Computed values

We ran PBEsol on cadmium cyanamide (R-3m) (at 10 GPa) and found that its average volume per atom is 12 Å3/atom. When CdCN2 (R-3m) at ambient pressure is measured, the volume is 13.10 Å³/atom (diffraction).

When NiCuSn2 (P-3m1) is calculated with r2SCAN, the average volume per atom is 18 Å3/atom.

When cubic diamond (carbon) (+1.6% biaxial strain in the (001) plane) is calculated with PBEsol, the average volume per atom is 6 Å3/atom. In the lab, unstrained C (Fd-3m) shows a volume of 5.67 Å³/atom (323 K, diffraction).

We ran LDA on B2PSb (P-4m2) (at 6 GPa) and found that its average volume per atom is 14 Å3/atom.

We ran PBEsol on zinc-blende cadmium sulphide (F-43m) (+1.5% biaxial strain in the (001) plane) and found that its average volume per atom is 25 Å3/atom. In experiments on unstrained CdS (F-43m), the volume is 24.81 Å³/atom (diffraction).

When InAl2P2As (I-4m2) is calculated with PET-OMAD-S (machine-learned potential), the average volume per atom is 23 Å3/atom.

When GeSi3 (Fmm2) (+1% uniaxial strain along [100]) is calculated with r2SCAN, the average volume per atom is 22 Å3/atom.

When ScAlN2 (P-4m2) (+1% biaxial strain in the (001) plane) is calculated with PBE, the average volume per atom is 13 Å3/atom.

We ran PBE on AlB2-type scandium diboride and found that its average volume per atom is 10 Å3/atom. As measured, it has a volume of 10.08 Å³/atom (diffraction).

When hcp scandium is calculated with LDA, the average volume per atom is 23 Å3/atom. In the lab, Sc (P63/mmc) shows a volume of 24.97 Å³/atom (diffraction).

We ran SevenNet-0 (machine-learned potential) on rock-salt TiN (Fm-3m) (-0.5% biaxial strain in the (110) plane) and found that its average volume per atom is 10 Å3/atom. Experimentally, unstrained TiN (Fm-3m) has a volume of 9.51 Å³/atom (diffraction).

When LiAlSi (F-43m) (+2% biaxial strain in the (110) plane) is calculated with MACE-MPA-0 (machine-learned potential), the average volume per atom is 18 Å3/atom. Experiment gives unstrained LiAlSi (F-43m) a volume of 17.38 Å³/atom (diffraction).

When cubic antiperovskite MgCNi3 (-1% biaxial strain in the (001) plane) is calculated with PBEsol, the average volume per atom is 11 Å3/atom.

When PbFCl-type lanthanum fluoride sulfide is calculated with PBEsol, the average volume per atom is 18 Å3/atom. Experiment gives it a volume of 18.96 Å³/atom (diffraction).

We ran PBE+D3 on potassium sulphide (Fm-3m) (at 8 GPa) and found that its average volume per atom is 26 Å3/atom. In experiments on K2S (Fm-3m) at ambient pressure, the volume is 33.65 Å³/atom (diffraction).

When rock-salt ZrC (Fm-3m) is calculated with PBE, the average volume per atom is 13 Å3/atom. Measurements on it find a volume of 12.98 Å³/atom (298 K, diffraction).

When rubidium (Im-3m) (+2.4% biaxial strain in the (111) plane) is calculated with MACE-MPA-0 (machine-learned potential), the average volume per atom is 90 Å3/atom. In the lab, unstrained Rb (Im-3m) shows a volume of 88.14 Å³/atom (77 K, diffraction).

When antifluorite lithium telluride (-1.2% uniaxial strain along [111]) is calculated with PBEsol, the average volume per atom is 22 Å3/atom. When unstrained Li2Te (Fm-3m) is measured, the volume is 22.93 Å³/atom (diffraction).

We ran PBE+D3 on InBN2 (P-4m2) (-2% biaxial strain in the (001) plane) and found that its average volume per atom is 10 Å3/atom.

When Pt2Al3 (P-3m1) (at 10 GPa) is calculated with PBE, the average volume per atom is 15 Å3/atom.

We ran GFN1-xTB (tight binding) on zinc-blende aluminium phosphide (F-43m) and found that its average volume per atom is 22 Å3/atom.

We ran PBE on L12 TiZn3 (Pm-3m) and found that its average volume per atom is 15 Å3/atom. As measured, it has a volume of 15.20 Å³/atom (diffraction).

We ran PBEsol on A15 V3Ge (Pm-3n) and found that its average volume per atom is 13 Å3/atom. Experiment gives it a volume of 13.69 Å³/atom (diffraction).

We ran rigid-ion Morse (force field) on ringwoodite (magnesium orthosilicate) and found that its average volume per atom is 10 Å3/atom. Experimentally, it has a volume of 9.36 Å³/atom (diffraction).

When tetragonal platinum monosulfide is calculated with PET-OMat-S (machine-learned potential), the average volume per atom is 19 Å3/atom. In experiments on it, the volume is 18.36 Å³/atom (diffraction).

We ran PBE on NbWMo2 (Fm-3m) and found that its average volume per atom is 16 Å3/atom.

We ran PBEsol on W2GeSi (P-6m2) and found that its average volume per atom is 15 Å3/atom.

We ran r2SCAN on GaBP2 (P3m1) and found that its average volume per atom is 16 Å3/atom.

When potassium lanthanum sulfide (R-3m) is calculated with PBEsol, the average volume per atom is 28 Å3/atom. When it is measured, the volume is 28.79 Å³/atom (300 K, diffraction).

When cadmium(II) oxide (Fm-3m) is calculated with SevenNet-0 (machine-learned potential), the average volume per atom is 14 Å3/atom. Experimentally, it has a volume of 12.95 Å³/atom (diffraction).

We ran PBEsol on ZrTiN2 (P-6m2) and found that its average volume per atom is 11 Å3/atom.

We ran r2SCAN on TiWSi (P3m1) and found that its average volume per atom is 16 Å3/atom.